crystal & space group & functional & result & experiment \\
\hline
AlAsFNaO$_{4}$ & C2/c, #15 & SevenNet-l3i5+D3(BJ) (machine-learned potential) & V/N 11.3 Å3/atom & volume 10.93 Å³/atom (diffraction) \\
Mo$_{3}$SSe$_{3}$Te$_{2}$ & Cm, #8 & r2SCAN+rVV10 & compression modulus 46 GPa & - \\